First-principles data

## fcc Ir
PBEsol results
resistivity ρ at 300 K: 4.3 μΩ·cm
experiment: resistivity 5.3 μΩ cm (fcc, 273 K)

## B2 TiRu (space group Pm-3m)
PBEsol results
resistivity ρ at 300 K: 5.2 μΩ·cm

## CuRu3Al2 (space group P-3m1)
PBEsol results
resistivity ρ at 300 K: 26.8 μΩ·cm

## rock-salt ScS
PBEsol results
remark: doubtful
resistivity ρ at 300 K: 27.8 μΩ·cm
experiment: resistivity 20 μΩ cm (300 K)